{"formula": "La2Ti4O11", "sg": "C2/m", "xc": "r²SCAN", "ρ_calc [g/cm3]": 5.10, "formation energy ΔEcp relative to the most competing phases [meV atom⁻¹]": 41, "cohesive energy [eV per atom]": 6.90}
{"formula": "HfCoGe", "sg": "Pnma", "case": "NSP calculation", "xc": "r²SCAN", "calculated bandgap [eV]": 0.00}
{"formula": "HfGeTe", "sg": "P4/nmm", "xc": "PBE", "net spin moment [μ_B/atom]": 0.00}
{"formula": "V3Ge2Si4", "sg": "I4/mmm", "xc": "r²SCAN", "ΔHf [eV per atom]": -0.27}
{"formula": "NaTbHf2O6", "sg": "Imm2", "xc": "r²SCAN", "ρ_calc [g/cm3]": 8.25, "formation energy ΔEcp relative to the most competing phases [meV atom⁻¹]": 43}
{"formula": "Ca2FeGaO5", "sg": "Ima2", "xc": "r²SCAN+U", "net spin moment [μ_B/atom]": 0.00}
{"formula": "ThTi2N4", "sg": "P21/m", "xc": "r²SCAN", "volume per atom [A^3/atom]": 13.5}
{"formula": "La2Cu2Tl", "sg": "P4/mbm", "xc": "PBE", "ΔHf [eV per atom]": -0.29}
{"formula": "CaAu6Si2", "sg": "I4/mmm", "xc": "r²SCAN", "ΔHf [eV per atom]": -0.32}
{"formula": "MnI2·2H2O", "sg": "Pmm2", "xc": "r²SCAN+rVV10", "ΔHf [eV per atom]": -0.93, "experiment": "MnI2(H2O)2 (phase not stated): formation enthalpy -194.5 kcal/mol (298 K)"}
{"formula": "Mn2SnBi2", "sg": "Ibam", "xc": "r²SCAN", "volume per atom [A^3/atom]": 24.8}
{"formula": "BeF2", "sg": "I-42d", "xc": "r²SCAN", "volume per atom [A^3/atom]": 12.5, "experiment": "BeF2 (P6222): volume 12.43 Å³/atom (diffraction)"}